DFT results

vdW-DF3-opt2 gives the (0 1 0) Rh2Sc7Se2 surface (Imm2, No. 44) (film 7.0 angstroms in thickness) a density of states within about 0.2 eV of the Fermi level of 1.271 states/eV per atom.

LDA gives Ti4BTe2 (I4/m, No. 87) a density of states within about 0.4 eV of the Fermi level of 0.889 states/eV per atom.

LDA predicts that the (1 0 0) Tl2CaBr4 surface (C2/m, No. 12) (film 12.2 angstroms in thickness) has an ionization energy of 6.54 eV.

PBEsol gives lithium orthoantimonate (P2/c, No. 13) a volume of 9.5 Å³ per atom. In experiments on it, the volume is 9.49 Å³/atom (293 K, diffraction).